{"compound": "Eu₂STe", "space_group": "R3̄m, no. 166", "method": "SCAN", "remark": "doubtful: it includes the strain energy of another functional's geometry", "energy of formation [eV per atom]": -2.10}
{"compound": "Sn₂Ba₃Te₇", "space_group": "I4/mmm, no. 139", "method": "r2SCAN+D3(BJ)-ATM", "energy of formation [eV per atom]": -1.01}
{"compound": "Al₅CuMoW", "space_group": "P4/mmm, no. 123", "method": "SevenNet-l3i5 (machine-learned potential)", "energy of formation [eV per atom]": -0.20}
{"compound": "Fe₆Tm₂SrAs₆", "space_group": "Immm, no. 71", "method": "DFT (PBE)", "energy of formation [eV per atom]": -0.55}
{"compound": "HfTiO4", "space_group": "P-4m2", "method": "DFT (PBEsol)", "energy of formation [eV per atom]": -3.30, "measured": "HfTiO4 (orthorhombic alpha-PbO2 type, disordered, Pbcn): formation enthalpy = -2034 kJ/mol (powder, 298 K, oxide-melt solution calorimetry with tabulated oxide enthalpies)"}
{"compound": "Li2IrReO6", "space_group": "R3", "method": "SevenNet-0 (machine-learned potential)", "energy of formation [eV per atom]": -1.51}
{"compound": "NiTiGeSi", "space_group": "Pmn2₁, no. 31", "method": "DFT (PBEsol)", "energy of formation [eV per atom]": -0.49}
{"compound": "vacancy-ordered double perovskite potassium hexabromoselenate", "method": "DFT (PBE)", "energy of formation [eV per atom]": -0.99}
{"compound": "WTaN₂", "space_group": "Cm, no. 8", "method": "MACE-MPA-0 (machine-learned potential)", "remark": "doubtful: it relaxed to a cell whose proportions differ from the given one's by over 8%", "energy of formation [eV per atom]": -0.52}
{"compound": "Mg₂Sr", "space_group": "P6₃/mmc, no. 194", "method": "r2SCAN+SOC", "remark": "doubtful: it includes the strain energy of another functional's geometry", "energy of formation [eV per atom]": -0.10, "measured": "formation enthalpy = -0.0737 eV/atom (Laves phase)"}
{"compound": "Ir2NiCu", "space_group": "I4/mmm", "method": "DFT (PBEsol)", "energy of formation [eV per atom]": 0.17}
{"compound": "Fe₂EuEr₄B₇", "space_group": "Cmmm, no. 65", "method": "PBE+U", "energy of formation [eV per atom]": -0.01}